[SevenNet-0 (machine-learned potential)] antiperovskite Ca3SnO: atomic volume = 22.7 Å3/atom [lab value: volume 22.59 Å³/atom (diffraction)]
[rev-vdW-DF2] ordered Sn0.5Ge0.5Se (#26), atomically thin sheet, 2 layers: calculated E_gap = 0.79 eV
[DFT-LDA] Sb4Se3SI4 (Pm) (remark: doubtful: it includes the strain energy of another functional's geometry): energy of mixing ΔE_mix (reference states: SbSeI and SbSI, both in space group Pnma) = 2.182 meV per atom
[HSE06 hybrid DFT] alpha-cristobalite SiO2(001) (#92), 10.7 Å film: ionisation energy = 9.36 eV [lab value: SiO2 (amorphous): ionisation energy 9.4 eV]
[rVV10] TaW2N3 (#187), S dopant on a N site (SN) (next to 6 W), 1 in 12 (remark: doubtful: it includes the strain energy of another functional's geometry): substitutional energy = 1.58 eV
[rev-vdW-DF2] rock-salt HfN(001) (#225), 13.6 Å film: near-Fermi-level density of states (DOS, window half-width ≈ 0.2 eV) = 0.301 states/eV per atom
[r2SCAN meta-GGA] CdMn3Te4 (P-3m1), (10-10) surface, 7.3 Å film (remark: not the ground state): total magnetic moment per atom = 1.76 μB/atom
[revPBE] Bi2AsSbSe3Te3, atomically thin sheet (remark: doubtful: it includes the strain energy of another functional's geometry): enthalpy of formation = -0.16 eV atom⁻¹
[DFT-LDA] ordered Ge0.25Si0.75(11-20) (#160), 5.8 Å film, hydrogen-capped: ionisation energy = 4.89 eV
[PBE+D3(BJ)] RbKSn2O3 (#166): compression modulus = 30 GPa
[DFT-LDA] LiInO2(11-20) (#166), 4.8 Å film: ionisation energy = 5.42 eV
[DFT (PBE)] ScTaFeCo (P4mm), neutral Sc vacancy, 32-atom cell: average nearest-neighbor outward relaxation at the defect site = -0.019 Å, largest atomic shift in the host crystal = 0.194 Å